{"formula": "Ta2V0.75Mg0.25O6", "sg": "P42/mnm", "case": "chemically disordered alloy", "xc": "HSE06", "calculated bandgap energy [eV]": 1.58}
{"formula": "Ni0.75Co0.25O", "sg": "Fm-3m", "case": "random alloy", "xc": "HSE06", "calculated bandgap energy [eV]": 3.95}
{"formula": "YAl0.5V0.5O3", "sg": "Pnma", "case": "chemically disordered alloy", "xc": "HSE06", "calculated bandgap energy [eV]": 2.65}
{"formula": "Dy0.5Gd0.5VO3", "sg": "Pnma", "case": "chemically disordered alloy", "xc": "HSE06", "remark": "One of its two starts of the spins gave no result, and may have been far lower, so its energies are only upper limits; 4f levels left out", "calculated bandgap energy [eV]": 2.41}
{"formula": "Ca2Co", "sg": "C2/m", "xc": "r²SCAN+rVV10", "calculated bandgap energy [eV]": 0.00}
{"formula": "Ni2Si0.625Ge0.375O4", "sg": "Fd-3m", "case": "random alloy", "xc": "HSE06", "calculated bandgap energy [eV]": 4.61}
{"formula": "In0.5Bi1.5Se3", "sg": "R-3m", "case": "chemically disordered alloy", "xc": "HSE06", "calculated bandgap energy [eV]": 1.29, "lab value": "Bi1.5In0.5Se3 (alloy, R-3m): band gap 0.6 eV (film, optical)"}
{"formula": "ClO3PbV", "sg": "Pnma", "xc": "r²SCAN+rVV10", "calculated bandgap energy [eV]": 2.29, "lab value": "band gap 2.25 eV (powder, diffuse reflectance)"}
{"formula": "SrCaSiO4", "sg": "P21/c", "case": "random alloy", "xc": "HSE06", "calculated bandgap energy [eV]": 6.39}
{"formula": "Sc2Ge1.5Si0.5O7", "sg": "C2/m", "case": "chemically disordered alloy", "xc": "HSE06", "calculated bandgap energy [eV]": 6.48}
{"formula": "MgSi0.375Ge0.625As2", "sg": "I-42d", "case": "chemically disordered alloy", "xc": "HSE06", "calculated bandgap energy [eV]": 1.80}
{"formula": "Lu2Cr2C3", "sg": "C2/m", "xc": "r²SCAN", "calculated bandgap energy [eV]": 0.00}